{"formula": "nickeline (NiAs)", "sg": "P63/mmc", "case": "-2% biaxial strain in the (0001) plane", "xc": "PBEsol", "strain component in the direction normal to (0001) [%]": 2.054}
{"formula": "TaNbN2", "sg": "Amm2", "case": "Amm2 order with 42% unlike pairs", "xc": "PBEsol", "mean atomic volume [Å³/atom]": 10.7}
{"formula": "GeO6Si2", "sg": "#5", "xc": "PBE", "theoretical band gap E_g [eV]": 4.42}
{"formula": "CuGaNiPd", "sg": "#216", "case": "10 GPa", "xc": "LDA", "mean atomic volume [Å³/atom]": 11.6}
{"formula": "rock salt AgCl", "case": "+2.4% equibiaxial strain in (111)", "xc": "PBE", "E_strain [meV per atom]": 2.308, "avg. in-plane stress (+ = tension) [GPa]": 0.745}
{"formula": "Ge2HfO8Zr", "sg": "#3", "case": "-1% equibiaxial strain in (100)", "xc": "PET-MAD-S 1.6 (machine-learned potential)", "E_strain [meV per atom]": 1.656, "avg. in-plane stress (+ = tension) [GPa]": -2.225}
{"formula": "BeZnSTe", "sg": "Cm", "case": "-0.8% biaxial strain in the (001) plane", "xc": "PBEsol", "E_strain [meV per atom]": 1.122, "avg. in-plane stress (+ = tension) [GPa]": -0.950}
{"formula": "Cu3In5SbSn3", "sg": "#38", "case": "in the Au3In5Sn3Sb lattice", "xc": "PBEsol", "theoretical band gap E_g [eV]": 0.00}
{"formula": "SSe3Sn2", "sg": "#156", "xc": "PBE+D3(BJ)", "mean atomic volume [Å³/atom]": 23.6}
{"formula": "CHf3N2", "sg": "#12", "xc": "r2SCAN", "mean atomic volume [Å³/atom]": 11.8}
{"formula": "ZnHgSSe", "sg": "P3m1", "case": "at 1.5 GPa", "xc": "r2SCAN", "electron effective mass m* [m_0]": 0.08}
{"formula": "K4SbTaO6", "sg": "P3", "case": "-3% uniaxial strain along [0001]", "xc": "PBE", "a-axis lattice constant [angstrom]": 6.132, "c lattice constant [angstrom]": 6.391, "ρ [g/cm3]": 4.429, "average nearest-neighbor distance [angstrom]": 2.193, "shortest K–X distance (X in the first shell) [angstrom]": 2.541, "maximum distance from K to its first-shell neighbors [angstrom]": 3.569}
{"formula": "As2I2Na3Sb", "sg": "#42", "xc": "PET-OMAD-S (machine-learned potential)", "remark": "doubtful: it relaxed to a cell whose proportions differ from the given one's by over 8%; without LO-TO splitting", "highest phonon wavenumber at q = 0 (without LO–TO splitting) [cm-1]": 259}
{"formula": "In2Al3P2As3", "sg": "R3m", "case": "at 4 GPa", "xc": "HSE06+D3(BJ)", "theoretical E_g (direct) [eV]": 1.907}
{"formula": "InLi2Tm", "sg": "#225", "xc": "PBEsol", "formation enthalpy [eV per atom]": -0.28}
{"formula": "Ge7Si5", "sg": "#156", "case": "-1.5% equibiaxial strain in (10-10)", "xc": "Tersoff (force field)", "mean atomic volume [Å³/atom]": 21.0}
{"formula": "Mg6Zn2Te7Se", "sg": "Imm2", "xc": "TPSS", "electron effective mass m* [m_0]": 0.29}
{"formula": "Bi2SSb2Te5", "sg": "#6", "case": "uniaxially strained by +1.5% along [100]", "xc": "PBE+D3(BJ)", "E_strain [meV per atom]": 1.044, "uniaxial stress (tension positive) [GPa]": 0.714}
{"formula": "PTaF8", "sg": "Cmmm", "xc": "PET-MAD-S 1.6+D3(BJ) (machine-learned potential)", "lowest zone-centre optic mode frequency (negative when imaginary) [cm-1]": -257.6}
{"formula": "Mg3Hg3Zn2Se8", "sg": "Cmm2", "case": "on the lattice of Cd3Hg3Zn2Se8", "xc": "HSE06", "theoretical band gap E_g [eV]": 1.49}
{"formula": "L10 CuNi", "case": "-0.8% equibiaxial strain in (001)", "xc": "r2SCAN", "⟨v_F⟩ [10⁵ m/s]": 3.309, "E_strain [meV per atom]": 0.700, "avg. in-plane stress (+ = tension) [GPa]": -1.501}
{"formula": "O10TiZr4", "sg": "#166", "xc": "r2SCAN", "reciprocal of the direction-averaged inverse hole effective mass [m_0]": 0.874}
{"formula": "Co10NiRh5", "sg": "#6", "xc": "PET-OMat-S (machine-learned potential)", "lowest zone-centre optic mode frequency (negative when imaginary) [cm-1]": 97.54}
{"formula": "TaSi7C8", "sg": "P3m1", "xc": "PBE", "ρ [g/cm3]": 4.467, "average nearest-neighbor distance [angstrom]": 1.912, "a-axis lattice constant [angstrom]": 3.128, "c lattice constant [angstrom]": 20.78, "Ta-site bond length averaged over the 4 nearest neighbours [angstrom]": 2.074}
{"formula": "Ca3MnO4", "sg": "#12", "xc": "LDA+U", "mean atomic volume [Å³/atom]": 12.4}
{"formula": "B2 CuSc", "sg": "#221", "measured": "volume 17.26 Å³/atom (diffraction)", "xc": "MS2", "mean atomic volume [Å³/atom]": 16.9}
{"formula": "CrGa2Sc", "sg": "#123", "xc": "MACE-MPA-0 (machine-learned potential)", "remark": "not the ground state", "B_0 [GPa]": 75}
{"formula": "F4Ge", "sg": "#139", "case": "2 GPa", "xc": "RPBE+D3", "reciprocal of the direction-averaged inverse hole effective mass [m_0]": 2.579}
{"formula": "MoN2O2Sc2", "sg": "#187", "xc": "PBEsol", "a-axis lattice constant [angstrom]": 3.222, "c lattice constant [angstrom]": 9.276, "ρ [g/cm3]": 4.897, "average nearest-neighbor distance [angstrom]": 2.087}
{"formula": "CSi13", "sg": "#146", "xc": "PBEsol", "electron effective mass m* [m_0]": 0.27}
{"formula": "As3BrCl2Zn6", "sg": "#157", "case": "in the Zn6P3BrCl2 lattice", "xc": "rVV10", "density of states N(E) averaged over approximately E_F ± 0.4 eV [states/eV per atom]": 0.116}
{"formula": "Hf2O8SiZr", "sg": "#119", "case": "in the Hf2TiSiO8 lattice", "xc": "RPBE", "theoretical E_g (direct) [eV]": 4.756}